## NiFeV₆ (space group Pm3̄)
revPBE results
volume per atom: 12.9 Å³ per atom

## Al₄Ba (space group I4/mmm), neutral barium vacancy defect (Vac_Ba), 45-atom cell, Al-rich
PBE+D3(BJ) results
remark: doubtful: it includes the strain energy of another functional's geometry
E_form: 2.46 eV

## Ca₃PI₃ (space group I4₁32), neutral copper at an interstitial site (Cuᵢ), 28-atom cell
rVV10 results
remark: doubtful
total spin moment per cell: 0.152 μ_B
maximum spin magnetic moment on a single atom: 0.006 μ_B

## In2Ga2As3Sb (space group R3m)
DFT-PBEsol results
remark: without LO-TO splitting
highest-frequency Γ mode without LO–TO splitting: 251 cm-1

## Ti₂ZrPb₃O₉ (space group P4mm), neutral lead vacancy defect (Vac_Pb) (site 3 of 3), 30-atom cell
DFT-PBEsol results
average outward relaxation of the first-neighbor shell around the defect: 0.045 Å
largest atomic shift in the host crystal: 0.124 Å

## zirconium monogermanide (space group Pnma)
DFT-PBE results
DOS within ~0.2 eV of EF: 0.227 states/eV per atom

## TiZrBa₂O₆ (space group Fm3̄m), neutral oxygen vacancy defect (Vac_O), 30-atom cell
HSEsol results
calculated widest DOS gap near the Fermi level EF: 2.288 eV
calculated E_gap (HOMO-LUMO): 0.000 eV
measured: undoped TiZrBa2O6 (alloy, Pm-3m): band gap = 3.3 eV (diffuse reflectance)

## Ge₂N₂O (space group Cmc2₁), (010) face, 11.7 Å film
DFT-PBE results
ionization potential: 6.63 eV

## TaSnSe4 (space group P-3m1), neutral F interstitial, 24-atom cell
optB88-vdW results
DOS within ~0.4 eV of EF: 0.296 states/eV per atom

## Cr₂Ta (space group P6₃/mmc), (101̄0) face, 8.4 Å film
DFT (r2SCAN) results
remark: doubtful
electron work function: 4.31 eV

## ordered MgS₀.₇₅Te₀.₂₅ (space group Pm), bismuth substitutional on tellurium (Bi_Te) (site 2 of 2), 1 in 4
PBE0 results
calculated E_gap (HOMO-LUMO): 0.000 eV

## Sn₄NbZrS₆Se₆ (space group P3m1)
DFT-PBEsol results
DOS within ~0.4 eV of EF: 0.166 states/eV per atom

## Ga3PO7 (space group R3m), Cl substituting for O (1-fold site), 1 in 21
MS2 results
calculated widest DOS gap near the Fermi level EF: 3.027 eV
calculated E_gap (HOMO-LUMO): 0.000 eV

## heptascandium decachloride (space group C2/m), phosphorus substitutional on chlorine (P_Cl) (site 2 of 5), 1 in 20
DFT-PBEsol results
DOS within ~0.4 eV of EF: 0.593 states/eV per atom

## 3R-MoS2 (space group R3m), sheet, 3 layers
DFT (LDA) results
remark: doubtful
E_vac − E_CBM: 4.45 eV
measured: MoS2 (P63/mmc): electron affinity = 4 eV

## sodium manganese dioxide (space group P2/c), zinc substitutional on manganese (Zn_Mn), 1 in 8
RPBE results
total spin moment per cell: 3 μ_B
maximum spin magnetic moment on a single atom: 3.562 μ_B

## alumotantite (aluminum tantalate), (010) face, 11.3 Å film
DFT-PBE results
ionization potential: 6.98 eV

## VTa₃ (space group P2/m), neutral tantalum vacancy defect (Va_Ta) (14-fold site), under -0.8% of biaxial strain in the (001) plane ({211} on the underlying cubic axes), 32-atom cell
BLYP results
DOS within ~0.4 eV of EF: 1.332 states/eV per atom

## ZrNbO₄ (space group P4̄m2), silicon substitutional on niobium (Si_Nb), under -2.4% of biaxial strain in the (001) plane, 1 in 4
DFT-PBEsol results
remark: doubtful
energy of substitution: -1.02 eV

## zinc-blende ZnSe (space group F-43m), (110) surface, 11.9 Å film
DFT-PBE results
ionization potential: 5.65 eV
measured: ionisation energy = 6.82 eV ((110) face, photothreshold)

## Ni₃CoSi₈ (space group Pm3̄m)
DFT-PBE results
length of lattice vector a: 5.407 Å

## PbFCl-type zirconium oxysulfide, (100) face, 3.6 Å film
DFT (LDA) results
remark: doubtful: it includes the strain energy of another functional's geometry
E_surf: 0.84 J m-2

## α-quartz SiO2 (space group P3221)
MACE-MPA-0 (machine-learned potential) results
volume per atom: 13.4 Å³ per atom
measured: volume = 12.58 Å³/atom (diffraction)

## Re₂TaTi (space group Fm3̄m), neutral titanium vacancy defect (Vac_Ti), 32-atom cell
DFT (r2SCAN) results
DOS within ~0.4 eV of EF: 0.678 states/eV per atom

## ordered Ge₀.₅Si₀.₅O₂ (space group Pmn2₁), (100) face, 4.2 Å film
DFT-PBEsol results
E_surf: 2.31 J m-2

## trigonal strontium digermanide, neutral strontium vacancy defect (Vac_Sr), 27-atom cell, Sr-rich
PET-OMat-S (machine-learned potential) results
E_form: 2.36 eV

## LiScS2 (space group P3m1), neutral S vacancy (site 1 of 6), 36-atom cell, from the pure elements
SevenNet-l3i5+D3(BJ) (machine-learned potential) results
E_form: 2.19 eV

## rutile titanium dioxide (space group P4₂/mnm), neutral hydrogen at an interstitial site (Hᵢ), 24-atom cell, Ti-rich
DFT-PBEsol results
E_form: 0.16 eV

## PbCdTi₂ (space group Pmmm), indium substitutional on cadmium (In_Cd), 1 in 8
DFT (LDA) results
DOS within ~0.4 eV of EF: 0.943 states/eV per atom

## HfVS4 (space group P2/m), sheet, 4 layers
PBE+D3(BJ) results
cleavage energy Ecl: 0.54 J m-2

## high-temperature tetragonal niobium oxyphosphate, germanium substitutional on phosphorus (Ge_P), 1 in 4
mBJ results
total spin moment per cell: 1 μ_B
maximum spin magnetic moment on a single atom: 0.099 μ_B

## orthorhombic magnesium germanium nitride, oxygen substitutional on nitrogen (O_N) (site 2 of 2), 1 in 16
DFT (LDA) results
length of lattice vector a: 5.491 Å
b lattice parameter: 6.579 Å
cell parameter along the c axis: 5.175 Å
mean dopant–neighbour distance over the 4 closest atoms: 2.003 Å
volumetric strain based on volume per atom: 1.275 %